At the GFN1-xTB (tight binding) level, 24R-SiC shows an electron band mass of 0.60 m_0. Measurements on SiC (α, wurtzite, P63mc) find an electron mass of 0.6 m_e.

According to PBEsol, Sn₂AlGaBa₃ (Imm2) has a mean atomic volume of 34.0 A^3/atom.

According to r2SCAN, InCuSr₂O₃S (P4/nmm) has an electron band mass of 0.26 m_0.

At the LDA level, RuBe₄Ge (F4̄3m) shows a density of states N(E) averaged over approximately EF ± 0.2 eV of 0.148 states/eV per atom.

According to BLYP, Co₇Zr (P6̄m2) (same cell size and shape as TiCo₇) has a density of states N(E) averaged over approximately EF ± 0.2 eV of 1.226 states/eV per atom, a spin polarisation in the vicinity of the Fermi level of -35.73 % and a highest spin moment of any atom of 1.315 μ_B.

At the PBEsol level, FeMnNbSc (P4₂/mmc) (under biaxial strain of +4.5% in the (001) plane, other dimensions fixed) shows a magnetic moment per atom of 0.17 μB per atom.

At the PBEsol level, HfZr3O8 (I-42m) shows a mean atomic volume of 11.0 A^3/atom.

According to PBEsol, Au₂Ta (Immm) has an E_f of -0.11 eV/atom.

According to PET-OMat-S+D3(BJ) (machine-learned potential), SbPOCl8 (Pnma) (at 1.5 GPa) has a mean atomic volume of 23.9 A^3/atom. Measurements on SbPOCl8 (Pnma) at ambient pressure find a volume of 26.86 Å³/atom (diffraction).

According to HSE06, Cr₂La₂CSi₂ (I4/mmm) (at 6 GPa) has a mean atomic volume of 17.0 A^3/atom.

At the PET-OMat-S (machine-learned potential) level, Pb₃MgS₄ (C2/m) (remark: without LO-TO splitting) shows a highest-frequency Γ mode without LO–TO splitting of 249 cm⁻¹.

According to PBEsol, ScTi₂N (R3̄m) has a C13 of 49.13 GPa, a C33 of 244.4 GPa, a C44 of 27.99 GPa, a νH of 0.293, a longitudinal sound velocity vl (polycrystalline) of 6.778 km/s and a vt (polycrystal) of 3.667 km/s.

At the vdW-DF2 level, 1T-TiS2 (P-3m1) shows a mean atomic volume of 21.2 A^3/atom. Measurements on it find a volume of 19.14 Å³/atom (diffraction).

According to HSE06+D3(BJ), SO₂ (P1) has a calculated energy band gap of 4.08 eV.

According to MACE-MPA-0 (machine-learned potential), PbSr₂H₈ (C2/m) (remark: without LO-TO splitting) has a highest-frequency Γ mode without LO–TO splitting of 1517 cm⁻¹.

According to PBEsol+DMFT, Fe₅Ge (P3̄m1) has a highest long-lived on-site d-electron moment in the paramagnetic (PM) phase of 2.348 μ_B and a largest instantaneous d-electron local moment of 2.624 μ_B.

At the LDA level, TlHg₂LiTe₄ (P1) (remark: doubtful: it includes the strain energy of another functional's geometry) shows an energy relative to the I4̄2m ordering of 1.538 meV atom⁻¹.

According to PET-MAD-S 1.6 (machine-learned potential), Zn₂K₂Rb₂SiGe (Cm) (Cm ordered phase, 67% dissimilar pairs) has a mean atomic volume of 32.7 A^3/atom.

According to PET-OMat-S (machine-learned potential), Ga₂MnSbO₈ (Cmmm) (at 20 GPa) has a mean atomic volume of 9.8 A^3/atom.

At the SevenNet-0 (machine-learned potential) level, PdAu₃ (I4/mmm) shows a bulk modulus K of 143 GPa.

According to vdW-DF-cx, BaSr2Ti3O9 (P4/mmm) (+1% biaxial strain in the (100) plane) has a calculated energy band gap of 1.75 eV.

According to Stillinger-Weber (force field), Hg₅STe₄ (Imm2) (ε_biax = +3% in the (010) plane) has a mean atomic volume of 32.6 A^3/atom.

According to LDA, ZrTe (F4̄3m) (remark: doubtful: it includes the strain energy of another functional's geometry) has a total-energy difference E − E_I41md of 961.4 meV atom⁻¹.

At the PET-OMat-S (machine-learned potential) level, Ni₇RuSi₈ (Cm) shows a bulk modulus K of 169 GPa.

According to LDA, SiTe (C2) (uniaxial strain ∥ [100]: +1%) (remark: doubtful: the gap is so narrow that the bands may be crossed or inverted) has a calculated energy band gap of 0.06 eV. In the lab, unstrained SiTe (amorphous) shows an optical gap of 1.24 eV (mobility edge to mobility edge transition, pump-probe reflectivity).

According to r2SCAN, Nb₂Y₅O₁₂ (C2/m) (ε_biax = -2% in the (001) plane) has a unit-cell parameter a of 12.10 angstrom, a b-axis lattice constant of 5.745 angstrom, a c of 7.485 angstrom, a crystallographic density Dx of 5.488 g cm⁻³, a mean nearest-neighbour distance of 2.113 angstrom and a smallest first-neighbour distance of yttrium of 2.257 angstrom.

According to optB86b-vdW+SOC, Fe₂Si (P6̄2m) has a calculated energy band gap of 0.00 eV.

According to HSE06, WTa₃O₆ (R3) has a calculated energy band gap of 0.00 eV.

At the rev-vdW-DF2 level, SiBi4Te7 (P-3m1) (+1.5% biaxial strain in the (0001) plane) shows a mean atomic volume of 33.4 A^3/atom.

According to MACE-MPA-0 (machine-learned potential), Au3InSbBi (P21/m) has a bulk modulus K of 47 GPa.

According to r2SCAN, V₂PtS₆ (C2/m) (uniaxial strain ∥ [010]: +2%) has a calculated energy band gap of 0.00 eV.

At the PET-OMat-S (machine-learned potential) level, ZnNi₂Hf (P4/mmm) shows a bulk modulus K of 138 GPa.